orthorhombic Cr2VO3F3 [Pmn21, orthorhombic] by PBE+U => magnetic moment per atom 0.89 μB/atom
tetragonal FeMnBa2O6 [P4/mmm, tetragonal] by r²SCAN+rVV10 => magnetic moment per atom 0.71 μB/atom
MnCl2 [P-3m1] by DFT-LDA (remark: not the ground state) => magnetic moment per atom 1.67 μB/atom
NiFe [R-3m], +0.5% uniaxial strain along [0001] by DFT (PBE) => magnetic moment per atom 1.61 μB/atom; vs expt.: unstrained Fe0.5Ni0.5 (alloy, Fm-3m): saturation moment per atom 1.65 μB (magnetisation)
trigonal SnVSe4 [P-3m1, trigonal], uniaxial [11-20] strain of +0.75% by DFT-LDA => magnetic moment per atom 0.19 μB/atom
WVS4 [P-6m2] by PBE+D3(BJ) => magnetic moment per atom 0.12 μB/atom
L10 PtCo, opposite spins on successive (110) layers by DFT (PBEsol) => magnetic moment per atom 0.00 μB/atom; vs expt.: PtCo (P4/mmm): net moment 1.2 μB/atom
cubic MoLaMnTlO6 [F-43m, cubic] by DFT (PBE) => magnetic moment per atom 0.35 μB/atom
NaCrSe2 [R-3m], +2% biaxial strain in the (0001) plane by PBE+U => magnetic moment per atom 0.75 μB/atom; vs expt.: unstrained NaCrSe2 (R-3m): saturation moment per atom 0.75 μB (single crystal, in a saturating field, 2 K, SQUID magnetometry)
orthorhombic MnLi2KO3 [Cmcm, orthorhombic] by PBE+U => magnetic moment per atom 0.00 μB/atom
tetragonal MnSrSbF [P4/nmm, tetragonal], under uniaxial strain of +3% in the [001] direction, other dimensions fixed by DFT (PBEsol) => magnetic moment per atom 0.00 μB/atom
monoclinic Cr3VNi2O8 [Cm, monoclinic] by r2SCAN meta-GGA => magnetic moment per atom 0.07 μB/atom
hexagonal Al2Fe2ZrHf [P-62m, hexagonal] by DFT (PBE) => magnetic moment per atom 0.00 μB/atom
delafossite NiAgO2 [R-3m, rhombohedral], uniaxial [11-20] strain of -2.4% by WC => magnetic moment per atom 0.21 μB/atom
hexagonal ReWS4 [P-6m2, hexagonal], P = 1.5 GPa by rev-vdW-DF2 => magnetic moment per atom 0.00 μB/atom
orthorhombic VNb3S8 [Pmm2, orthorhombic] by DFT-LDA => magnetic moment per atom 0.05 μB/atom